Simulation summary

- ordered Hf1.5Zr0.5CN in R3m, oxygen substitutional on carbon (next to 3 Hf and 3 Zr), on 1 of 8 sublattice sites: HSE06 hybrid DFT density of states within about 0.4 eV of the Fermi level 0.213 states/eV per atom
- Co2HfSi2 (cobalt hafnium silicide) in I4/mmm, sodium substitutional on hafnium, on 1 of 5 sublattice sites: r²SCAN+SOC density of states within about 0.4 eV of the Fermi level 0.441 states/eV per atom
- rock salt hafnium carbide, sodium substitutional on hafnium, on 1 of 16 sublattice sites: DFT (PBEsol) density of states within about 0.4 eV of the Fermi level 0.256 states/eV per atom
- face-centered cubic palladium (311), t_film = 10.5 Å: HISS calculated band gap 0.00 eV [measured: bulk Pd (Fm-3m): band gap 0 eV (a metal, no gap)]
- intermetallic GdZn2Al2 in Fmmm: HSE06 hybrid DFT volume 18.8 Å³ per atom
- intermetallic TiGa2 (001) in I41/amd, t_film = 18.1 Å: DFT (PBEsol) density of states within about 0.2 eV of the Fermi level 0.401 states/eV per atom
- intermetallic TiTaNb2Co8 in P-4m2, tungsten substitutional on niobium, on 1 of 4 sublattice sites: r2SCAN meta-GGA density of states within about 0.4 eV of the Fermi level 1.055 states/eV per atom, spin polarisation near the Fermi level -1.96 %, largest spin moment on one atom 1.477 μB
- IrB in P63/mmc, O substituting for B, 1 in 16: r2SCAN meta-GGA lattice constant a 3.509 Å, lattice constant c 4.019 Å, mean distance from the doped site to its 2 nearest neighbours 1.694 Å, change in volume per atom 2.321 %
- intermetallic HfCu2In (110) in Fm-3m, t_film = 4.5 Å: HSE06 hybrid DFT density of states within about 0.2 eV of the Fermi level 0.502 states/eV per atom
- CaAg3Ga2 in P6/mmm: DFT-LDA density of states within about 0.4 eV of the Fermi level 0.400 states/eV per atom
- intermetallic TiTa6W5 in Immm, neutral tantalum vacancy (next to 1 Ti and 7 W), vs. pure elements, 24 atoms/cell: HSE06 hybrid DFT (remark: doubtful: it includes the strain energy of another functional's geometry) defect formation energy 5.16 eV
- 4H-PbI2 in P63mc: r²SCAN+D3(BJ) calculated widest gap near the Fermi level 2.658 eV, calculated gap between filled and empty levels 2.658 eV [measured: PbI2 (P63mc): optical gap 2.55 eV (nanostructure, 4 nm, 4 K, exciton photoluminescence peak wavelength)]
- Sc4PdGa3 in Pmm2, neutral Sc-on-Ga antisite (site 2 of 3), 32-atom cell: r2SCAN meta-GGA mean outward shift of the defect site's first shell of neighbours 0.140 Å, largest shift of a host atom 0.338 Å
- Ti2Pt2NiCuZn2 in P-4m2, neutral Zn vacancy, 32-atom cell: DFT (PBEsol) density of states within about 0.4 eV of the Fermi level 0.737 states/eV per atom
- ordered In0.75Ga0.25P0.25Sb0.75 (010) in Cm, t_film = 4.4 Å: GAM electron affinity 3.55 eV
- intermetallic Au3Ag4In5 in Cm, cadmium substitutional on indium (next to 4 Ag, 2 Au and 3 In), on 1 of 15 sublattice sites: r2SCAN meta-GGA substitution energy -0.01 eV